Simulation summary

Compound & Symmetry & System & expt. & Method & Remark & Result \\
\hline
Al2ScLaO6 & I-42m & - & - & DFT (PBE) & - & theoretical lowest direct bandgap 3.058 eV \\
zinc-blende ZnS & F-43m & +3% biaxial strain in the (001) plane & - & Stillinger-Weber (force field) & - & E_strained − E_unstrained 9.233 meV/atom; average in-plane normal stress (+ tensile, − compressive) 2.627 GPa \\
ordered In0.5Ga0.25Al0.25As & P3m1 & - & - & DFT (PBE) & - & E_f -0.29 eV per atom \\
GaIn2AsSb2 & P3m1 & - & - & MACE-MPA-0 (machine-learned potential) & without LO-TO splitting & highest-frequency Γ mode without LO–TO splitting 200 1/cm \\
Ba2ZrSnO6 & Fm-3m & at 5 GPa & BaZr0.5Sn0.5O3 (alloy, Pm-3m) at ambient pressure: band gap 4.2 eV (UV-vis diffuse reflectance at room temperature) & rSCAN & - & theoretical lowest direct bandgap 4.895 eV \\
Sr2ZrSnO6 & I4/m & - & - & rev-vdW-DF2 & doubtful: it includes the strain energy of another functional's geometry & total-energy difference E − E_Amm2 -47.93 meV/atom \\
2H-SiC & P63mc & +2.4% biaxial strain in the (10-10) plane, other dimensions held & unstrained SiC (3-layer polytype, F-43m): highest zone-centre phonon 795 cm⁻¹ (Raman) & AM05 & without LO-TO splitting & highest-frequency Γ mode without LO–TO splitting 785 1/cm \\
lead ferrotantalate & Pmm2 & - & - & DFT (PBE) & not the ground state & net spin moment 0.45 μ_B/atom \\
beta-lithium aluminide & Fd-3m & at 2.5 GPa & - & DFT (PBE) & - & electronic DOS in a window of about ±0.2 eV centered on the Fermi energy 0.171 states/eV per atom; average Fermi velocity 5.427 10⁵ m/s \\
Al7Cu3Co4 & P3m1 & +1.6% uniaxial strain along [11-20] & - & DFT (PBE) & - & average transverse strain -0.463 % \\
SnPdEu & Pnma & - & - & PBE+U & - & lattice parameter a 7.650 Å; cell length b 4.770 Å; c-axis length 8.130 Å \\
ZrMoPBr & Pmm2 & - & - & PET-OMAD-S (machine-learned potential) & doubtful: it includes the strain energy of another functional's geometry & E_f -0.61 eV per atom \\
SnSeTe & P3m1 & -0.75% uniaxial strain along [1-100] & - & PBE+D3(BJ) & - & cell volume per atom 27.1 Å^3/atom \\
lutetium chromite & Pnma & - & - & PBE0 & not the ground state & theoretical bandgap 4.88 eV \\
CuBa2Se3 & P-6 & - & - & PBEsol+D3+SOC & - & electronic DOS in a window of about ±0.2 eV centered on the Fermi energy 0.959 states/eV per atom \\
ordered CdS0.5Se0.5 & P3m1 & - & - & HSE06@PBE & - & theoretical bandgap 1.63 eV \\